Simulation summary

r2SCAN meta-GGA gives La₃MnFeSe₇ [P6₃, no. 173] a ΔEf of -1.71 eV/atom.

r2SCAN meta-GGA predicts that Zr₃GeO₈ [I4̄2m, no. 121] has a ρ_calc of 5.97 g/cm³, an energy relative to the most stable decomposition products of 2 meV atom⁻¹ and a cohesive energy per atom of 6.91 eV/atom.

r2SCAN meta-GGA predicts that the (21-30) surface of TiMn2 [P63/mmc] has an E_vac − EF of 3.84 eV.

r²SCAN+U+rVV10 predicts that gamma-FeO₂H [Cmcm, no. 63] has a computed band gap of 2.26 eV.

r2SCAN meta-GGA predicts that Rb₁₂Au₅Bi [Immm, no. 71] has an electronic density of states at the Fermi level N(EF) of 0.36 per eV per atom.

derived from r²SCAN and from AFQMC on cohesion (with the RPA's size correction) predicts that Ca₂TiSiO₆ [Fm3̄m, no. 225] has an atomization energy per unit volume calculated with AFQMC of 0.614 eV/Å³.

r²SCAN+rVV10 gives the (100) surface of K2TeCl6 [P21/c] a surface energy σ of 0.17 J/m2.

Experiment gives La2WO6 (Pmn21) a volume of 15.04 Å³/atom (298 K, diffraction). r2SCAN meta-GGA predicts that La₂WO₆ [I4̄2m, no. 121] has a V/N of 16.6 Å³/atom.